Simulation summary

compound, symmetry, system, functional, remark, volume [Å³ per atom], observed
Mo2SSe3, P3m1, +1% biaxial strain in the (0001) plane, LDA, -, 19.1, -
cadmium gallium sulfide (CdGa2S4), Fd-3m, +2.4% strain applied along the [001] axis, r²SCAN, -, 20.3, unstrained CdGa2S4 (I-4): volume = 22.37 Å³/atom (diffraction)
Au2PTe3I2, Pm, -2% biaxial strain in the (001) plane, GGA-PBE, -, 30.2, -
zinc tin nitride (ZnSnN2), R3m, -, GGA-PBEsol, -, 13.5, -
PbSnPBi, R3m, -, PET-MAD-S 1.6 (machine-learned potential), doubtful: it relaxed to a cell whose proportions differ from the given one's by over 8%, 36.0, -
γ-CuTi-type TiAg, -, +0.75% (001) biaxial strain, EAM (force field), -, 17.8, unstrained TiAg (P4/mmm): volume = 17.17 Å³/atom (diffraction)
rock-salt NaI, -, -, LDA, -, 30.8, volume = 33.90 Å³/atom (diffraction)
ordered Hf0.5Ti0.5O2, I4_1md, 15 GPa, revTPSS, -, 10.9, -
hafnium zirconium tin selenide (HfZrSn2Se8), C2, -1% (010) biaxial strain, GGA-PBEsol, -, 29.9, -
K2Au2Zr2PN3, Fmm2, -, GGA-PBE, -, 25.1, -
potassium palladium carbide (K2PdC2), P-3m1, -, PET-OMAD-S+D3(BJ) (machine-learned potential), -, 22.2, -
indium gallium antimonide (In2GaSb3), P3m1, -, GGA-PBE, -, 34.4, -